ScSbTe (space group P4/nmm) by vdW-DF-cx -> average volume per atom 26.1 Å³/atom
MoRh2Zn (space group Pmmm) by r2SCAN -> average volume per atom 14.1 Å³/atom
Co2AlSi2 (space group P-3m1), +3% (0001) biaxial strain by r2SCAN -> average volume per atom 12.6 Å³/atom
ZnLuNO (space group Pmma) by r²SCAN-L -> average volume per atom 13.5 Å³/atom
Ba2HgS2Br2 (space group C2/m) by SevenNet-0 (machine-learned potential) -> average volume per atom 41.8 Å³/atom
CoCuAl4 (space group R-3m) by r2SCAN -> average volume per atom 15.3 Å³/atom
AcZn2PAs2N2 (space group Fmm2) by r2SCAN -> average volume per atom 17.6 Å³/atom
Ag2SnSSe2 (space group Cmc21) by r2SCAN -> average volume per atom 26.6 Å³/atom
CsMg4P3 (space group P4/mmm) by PET-OMat-S (machine-learned potential) -> average volume per atom 25.6 Å³/atom
ScIn2AlN4 (space group C2/m) by PBEsol -> average volume per atom 11.2 Å³/atom
NaN3 (space group I4/mcm) by PET-MAD-S 1.6 (machine-learned potential) -> average volume per atom 12.5 Å³/atom
Zr2VC3 (space group Immm) by PET-MAD-S 1.6 (machine-learned potential) -> average volume per atom 11.7 Å³/atom
GaAlN2 (space group R3m), -1% (10-10) biaxial strain by r2SCAN -> average volume per atom 10.8 Å³/atom
Pb3MgGeTe5 (space group R3m) by r2SCAN -> average volume per atom 31.5 Å³/atom
Ir4As4TeSe3 (space group R3) by mBEEF -> average volume per atom 17.8 Å³/atom
GaAlAsSb (space group Pmm2) by PBEsol -> average volume per atom 25.8 Å³/atom
V2Re (space group P-3m1) by PBEsol -> average volume per atom 13.4 Å³/atom
GeTe2 (germanium ditelluride) (space group P21/c) by r²SCAN+D3(BJ) -> average volume per atom 33.4 Å³/atom
Ge2C3 (space group I-4m2) by MACE-MPA-0 (machine-learned potential) -> average volume per atom 10.9 Å³/atom
Zn5S2SeTe2 (space group R3m) by Stillinger-Weber (force field) -> average volume per atom 23.9 Å³/atom
YZrAl4 (space group F-43m) by PBEsol -> average volume per atom 18.5 Å³/atom
CdSc2SiN4 (space group I-42m), 10 GPa by HSE06 -> average volume per atom 12.4 Å³/atom
Li2O (space group Fm-3m), +1.5% uniaxial strain along [001] by PET-OMAD-S (machine-learned potential) -> average volume per atom 8.1 Å³/atom [experiment: unstrained Li2O (Fm-3m): volume 8.23 Å³/atom (diffraction)]
TiRuPtCu (space group Pmmm) by SCAN+rVV10 -> average volume per atom 13.5 Å³/atom
Pb4Bi2O (space group I4/mmm) by PBEsol -> average volume per atom 28.5 Å³/atom
ZrTiNi4Si4 (space group Cmmm) by HSE06 -> average volume per atom 13.1 Å³/atom
BiSbO4 (bismuth antimonate) (space group I41/a) by HSE06 -> average volume per atom 13.6 Å³/atom [experiment: BiSbO4 (C2/c): volume 12.86 Å³/atom (293 K, diffraction)]
TaWMo2N4 (space group P-3m1), 3 GPa by LDA -> average volume per atom 9.8 Å³/atom
RbI (rubidium iodide) (space group P63/mmc) by r²SCAN+rVV10 -> average volume per atom 48.7 Å³/atom [experiment: RbI (Fm-3m): volume 49.21 Å³/atom (diffraction)]
ScTiN2 (space group R-3m) by PET-MAD-S 1.6 (machine-learned potential) -> average volume per atom 10.4 Å³/atom
InAl3P4 (space group P-4m2), 1 GPa by PET-OMat-S+D3(BJ) (machine-learned potential) -> average volume per atom 21.2 Å³/atom
Rb3RhF6 (space group R-3) by PBEsol -> average volume per atom 18.6 Å³/atom